First-principles data

| formula | symmetry | case | theory | remark | calculated band gap [eV] | expt. |
|---|---|---|---|---|---|---|
| quartz (silicon dioxide) | P3_121, #152 | (0001) surface plane, thickness t = 12.7 Å | HSE06@PBE | - | 5.69 | bulk SiO2 (quartz, P3121): band gap = 9.0 eV (approximate) |
| monoclinic PtNiGeSi(100) surface | P2_1, #4 | thickness t = 4.9 Å | r²SCAN | - | 0.00 | - |
| MnNiP | Pnma | (010) surface, 6.9 Å film | PBE | - | 0.00 | - |
| trigonal PtCuSn2(11-20) surface | P-3m1, #164 | thickness t = 8.2 Å | PBEsol | - | 0.00 | - |
| rocksalt lead(II) selenide(001) surface | Fm-3m, #225 | thickness t = 12.2 Å | HSE03 | - | 1.20 | bulk PbSe (Fm-3m): band gap = 0.27 eV (powder, diffuse reflectance) |
| wurtzite aluminium phosphide(11-20) surface | - | thickness t = 9.7 Å | r²SCAN+D3(BJ) | - | 2.23 | bulk AlP (sphalerite, F-43m): band gap = 2.5 eV (298 K) |
| In2PSb | R3m | (11-20) surface, 8.9 Å film | PBE | - | 0.84 | - |
| N-phase sodium niobium oxide | - | - | r²SCAN | - | 3.33 | NaNbO3 (Pbcm): band gap = 3.4 eV (photoconductivity) |
| trigonal Ga3PAs2 | P3m1, #156 | - | r²SCAN | - | 1.37 | - |
| tetragonal thorium oxysulfide | P4/nmm, #129 | - | HSE06 | - | 2.07 | band gap = 2.22 eV (single crystal, single-crystal optical absorption) |
| LaSi2NbO8 | I-4m2 | (100) surface, 3.4 Å film | PBE | - | 1.40 | - |
| baddeleyite-type titania(100) surface | - | thickness t = 14.1 Å | PBE | - | 2.27 | bulk TiO2 (phase not stated): band gap = 3.0 eV (bulk) |
| monoclinic SbVS4 | P2/m, #10 | sheet, number of layers: 1 | rVV10 | doubtful | 0.00 | - |
| hexagonal ThAg2(11-20) surface | P6/mmm, #191 | thickness t = 9.6 Å | r²SCAN | - | 0.00 | - |
| FeSeS | Pmn21 | (100) surface, 5.2 Å film | PBE | doubtful | 0.00 | - |
| tetragonal GeHfSn2O8 | P-4m2, #115 | - | HSE06@PBE | - | 4.67 | - |
| tetragonal Ga2S2Te | I4_1md, #109 | - | PBE | - | 1.99 | - |
| AgReO4 | I41/a | (001) surface, 8.5 Å film | HSE06@PBE | - | 3.71 | - |
| trigonal MoSeTe | P-3m1, #164 | sheet, 2 ML | HSE06@PBE | - | 1.04 | - |
| tetragonal Hf2GeSiO8 | I-4, #82 | - | HSE06@PBE | - | 6.33 | - |
| CuAu-type In0.5Ga0.5As | - | - | PBEsol | - | 0.00 | In0.5Ga0.5As (alloy): band gap = 0.8 eV (polycrystal, 100 K, direct, n = 5e16 to 2.5e18 cm-3, photoconductivity) |
| WSeTe | P63mc | sheet, 1 layer | HSE06 | - | 1.95 | - |
| monoclinic Al5PAs3Sb(010) surface | Cm, #8 | thickness t = 4.1 Å | LDA | - | 1.95 | - |
| SnS | Pnma | (010) surface, 4.0 Å film | PBE0@PBE | - | 2.53 | bulk SnS (herzenbergite, Pnma): band gap = 1.1 eV (indirect) |
| hexagonal ordered GaTe0.5Se0.5 | P-6m2, #187 | - | GW (G₀W₀@PBE) | - | 0.84 | GaTe0.5Se0.5 (alloy, monoclinic, C2/m): band gap = 1.8 eV (nanostructure, photoluminescence) |
| half-Heusler TaFeSb(110) surface | - | thickness t = 6.3 Å | r²SCAN | doubtful | 0.00 | bulk TaFeSb (F-43m): band gap = 0.53 eV (room-temperature FTIR reflectance) |
| Cd2Zn3S3Se2 | R3m | (11-20) surface, 4.0 Å film | revTPSS | - | 2.68 | - |
| orthorhombic InGaPAs | Pmm2, #25 | - | PBE0@PBE | - | 1.62 | - |
| hexagonal BaSrH3NO6 | P-6, #174 | - | HSE06@PBE | - | 4.84 | - |
| gamma-tin(II) fluoride(001) surface | - | thickness t = 6.1 Å | PBE0@PBE | - | 4.75 | - |
| magnesia | - | (001) film, ≈8 Å thick, Mg → Ni substitution at the outermost Mg sites | LDA+U | - | 2.04 | - |
| B1 zinc(II) oxide | - | - | HSE06 | - | 2.74 | ZnO (phase not stated): band gap = 3.37 eV (direct, bulk, approximate) |